{"formula": "FePd (11-20) surface", "sg": "No. 166", "case": "5.4 Å thick", "xc": "PBEsol", "remark": "doubtful: differences from other cells or methods may come from unequal k-meshes, smearings or other settings", "maximum atom-resolved spin moment [μB]": 3.014}
{"formula": "NiO3Sb", "sg": "No. 146", "xc": "PBE", "maximum atom-resolved spin moment [μB]": 1.442}
{"formula": "ordered In0.6Ga0.4As0.6Sb0.4", "sg": "No. 8", "case": "neutral In-site vacancy (next to 1 As and 3 Sb), supercell size: 30 atoms", "xc": "PBEsol+D3", "maximum atom-resolved spin moment [μB]": 0.075}
{"formula": "ClFe2P", "case": "2D form", "xc": "PBEsol", "remark": "doubtful: differences from other cells or methods may come from unequal k-meshes, smearings or other settings", "maximum atom-resolved spin moment [μB]": 2.158}
{"formula": "ordered MnGa0.5Al0.5 (110) surface", "sg": "No. 47", "case": "13.0 Å thick", "xc": "r2SCAN", "maximum atom-resolved spin moment [μB]": 3.575}
{"formula": "CrOCl", "sg": "Pmmn", "case": "sheet, 1 layer", "xc": "HSEsol", "maximum atom-resolved spin moment [μB]": 2.465}
{"formula": "CdTe", "case": "neutral Cd-site vacancy, supercell size: 32 atoms", "xc": "HSE06", "maximum atom-resolved spin moment [μB]": 0.163}
{"formula": "trigonal Te", "sg": "P3221", "case": "neutral Te vacancy, under +1% of biaxial strain in the (0001) plane, 27-atom cell", "xc": "PBEsol+D3(BJ)", "maximum atom-resolved spin moment [μB]": 0.001}
{"formula": "CdCl2-type Cl2Co", "sg": "No. 166", "xc": "LDA+U", "remark": "doubtful: the run may have ended in a false, metastable or unconverged electronic or spin state", "maximum atom-resolved spin moment [μB]": 2.509, "experiment": "ordered moment = 3.1 μB (rhombohedral, for Co, neutron diffraction)"}
{"formula": "BaCuFeO5Y", "sg": "No. 99", "xc": "PBE", "maximum atom-resolved spin moment [μB]": 3.706}
{"formula": "SrTiO3", "sg": "P4/mmm", "case": "neutral Sr vacancy, under +1.5% of biaxial strain in the (001) plane, 30-atom cell", "xc": "r2SCAN", "maximum atom-resolved spin moment [μB]": 0.139}
{"formula": "AuBe5-type Ni5Zr", "sg": "No. 216", "xc": "PBE", "maximum atom-resolved spin moment [μB]": 0.277}
{"formula": "CrO3Y (100) surface", "sg": "No. 62", "case": "11.2 Å thick", "xc": "PBE", "remark": "not the ground state", "maximum atom-resolved spin moment [μB]": 2.744}
{"formula": "CrSiTe3", "sg": "R-3", "xc": "r2SCAN+rVV10", "maximum atom-resolved spin moment [μB]": 3.137, "experiment": "ordered moment = 2.8 μB (rhombohedral van der Waals layered, single crystal, for Cr, 2 K, isothermal magnetization)"}
{"formula": "CoSnO3", "sg": "R-3", "xc": "HSE06", "maximum atom-resolved spin moment [μB]": 2.623}
{"formula": "PbSO3", "sg": "P21/m", "case": "Ga substituting for Pb, 1 in 6", "xc": "PBEsol", "remark": "doubtful", "maximum atom-resolved spin moment [μB]": 0.422}